Sc3PdCu2Zn3 in P-62m was studied in SevenNet-0 (machine-learned potential), where its bulk modulus equals 96 GPa. TaNbC2 in I41/amd was studied in PET-OMAD-S (machine-learned potential), where its elastic constant C44 equals 100.4 GPa, its Poisson's ratio (Hill average) equals 0.289, its longitudinal speed of sound in a polycrystal equals 6.523 km/s, its transverse speed of sound in a polycrystal equals 3.554 km/s and its elastic Debye temperature equals 531.0 K. Rb2ZrCl6 in I4/m was studied in DFT (r2SCAN), where its volume equals 29.7 Å³/atom. In the lab, Rb2ZrCl6 (Fm-3m) shows a volume of 29.29 Å³/atom (diffraction). The (100) surface of GdVO3 in Pnma (5.6 Å film) was studied in DFT (r2SCAN) (remark: not the ground state), where its largest spin moment on one atom equals 6.776 μB. Cu2CdSiSe2Te2 in Fmm2 was studied in MACE-MPA-0 (machine-learned potential), where its formation energy equals -0.28 eV/atom. a pyrite-type SiN2(001) slab (slab thickness = 11.1 Å) was studied in WC, where its surface energy equals 2.48 J/m2. A nitrogen atom occupying a boron lattice site (N_B) in AlB2-type scandium diboride (sublattice concentration 1/16) was studied in hybrid DFT (HSE06), where its substitution energy equals 1.00 eV. A bromine atom occupying a tellurium lattice site (Br_Te) (site 2 of 3) in PtPd2Te6 in P-3m1 (sublattice concentration 1/24) was studied in DFT (r2SCAN), where its lattice constant a equals 4.058 Å, its lattice constant c equals 15.98 Å, its mean distance from the doped site to its 3 nearest neighbours equals 2.816 Å and its change in volume per atom equals 0.442 %. Ir4Rh3 in Fmmm was studied in PET-OMat-S (machine-learned potential), where its volume equals 14.3 Å³/atom. CsKNaUCl6 in F-43m was studied in PBEsol+U (remark: doubtful), where its computed band gap equals 0.00 eV. Within hybrid DFT (HSE06), the (100) surface of BeZnSn2As4 in I-4 (11.4 Å film) is found to have a surface energy of 0.80 J/m2. The (10-10) surface of kotulskite (palladium monotelluride) in P63/mmc (slab thickness = 10.8 Å) was studied in DFT (PBEsol), where its work function equals 4.77 eV. an Y2Zn6Ge3(10-10) slab in P-62m (slab thickness = 12.9 Å) was studied in r2SCAN+rVV10 (remark: doubtful: it includes the strain energy of another functional's geometry), where its surface energy equals 1.35 J/m2. A tungsten atom occupying an aluminum lattice site (W_Al) in D019 trititanium aluminide (sublattice concentration 1/6) was studied in DFT (PBEsol), where its substitution energy equals 1.98 eV. Within TPSS, Zn substituting for Al in AlN in Fm-3m (1 in 16) (remark: doubtful: it includes the strain energy of another functional's geometry) is found to have a substitution energy of 4.64 eV. Within hybrid DFT (HSE06), a chlorine atom occupying a sulfur lattice site (Cl_S) in Cs2PdS2 in Immm (sublattice concentration 1/14) is found to have a lattice constant a of 3.744 Å, a lattice constant b of 7.612 Å, a lattice constant c of 10.43 Å, a mean distance from the doped site to its 2 nearest neighbours of 2.725 Å and a change in volume per atom of 1.195 %. Within HISS, a La2YNi2B2N3(100) slab in I4/mmm (slab thickness = 7.3 Å) is found to have a density of states within about 0.2 eV of the Fermi level of 0.340 states/eV per atom. TaVCo in Ima2 was studied in DFT (PBEsol), where its density of states within about 0.4 eV of the Fermi level equals 1.097 states/eV per atom, its highest zone-centre vibration of the computed cell equals 360.0 cm⁻¹ and its energy of mixing from Ta2Co and V2Co in the I4/mcm structure equals 29.24 meV/atom. Within TM, the (100) surface of HfCoGe in Pnma (16.0 Å film) is found to have a work function of 4.73 eV. Within OFR2, a neutral hafnium monovacancy (V_Hf) (site 1 of 3) in Hf6NbC7 in R-3m (periodic cell with 42 atoms) is found to have a density of states within about 0.4 eV of the Fermi level of 0.207 states/eV per atom. a Ti3Pd4In2(10-10) slab in P-3m1 (slab thickness = 15.4 Å) was studied in DFT (r2SCAN), where its work function equals 4.23 eV. A (11-20) film of Zr2WVC4 (~8 Å thick, outermost Zr replaced by Hf) was studied in HSE12s, where its computed band gap equals 0.00 eV. Cr4Fe8Al3Ga in P-43m was studied in DFT (r2SCAN), where its density of states within about 0.4 eV of the Fermi level equals 0.873 states/eV per atom, its spin polarisation near the Fermi level equals 23.68 %, its largest spin moment on one atom equals 2.768 μB and its energy of mixing from CrFe2Al and CrFe2Ga in the F-43m structure equals -0.867 meV/atom. Within DFT (r2SCAN), a Ta8Pt(001) slab in Fmmm (slab thickness = 13.6 Å) is found to have a density of states within about 0.2 eV of the Fermi level of 0.957 states/eV per atom. Within DFT (PBEsol), a titanium atom occupying a hafnium lattice site (Ti_Hf) in HfFeZn4 in F-43m (sublattice concentration 1/4) is found to have a substitution energy of 0.35 eV. Pd3CuZn in Cmcm was studied in vdW-DF-cx (remark: doubtful: it includes the strain energy of another functional's geometry), where its formation energy equals -0.31 eV/atom. Within r2SCAN+D3(BJ), Si substituting for Se in cinnabar-type HgSe in P3221 (8.33% Si) is found to have a lattice constant a of 4.286 Å, a lattice constant c of 9.675 Å, a mean distance from the doped site to its 2 nearest neighbours of 2.462 Å and a change in volume per atom of -1.969 %. Within DFT (PBEsol), a Ta4Pt(100) slab in I4/m (slab thickness = 10.6 Å) is found to have a density of states within about 0.2 eV of the Fermi level of 0.791 states/eV per atom. Ga6Al9As2P10Sb3 in C2 (mid pair) was studied in hybrid DFT (HSE06) (remark: doubtful: the reference from which the result counts may be unsound), where its interaction energy of the pair (negative for attraction) equals 0.034 eV. Within DFT (PBEsol), an In2Ga2S5Se(100) slab in C2 (slab thickness = 4.6 Å) is found to have an electron affinity of 5.22 eV. Within DFT (PBEsol), the (110) surface of Ti4NbRu5 in P4/mmm (4.3 Å film) is found to have a surface energy of 2.55 J/m2. Within DFT (r2SCAN), a Ca2LaAg2Ge2(11-20) slab in R-3m (slab thickness = 6.8 Å) is found to have a surface energy of 0.93 J/m2.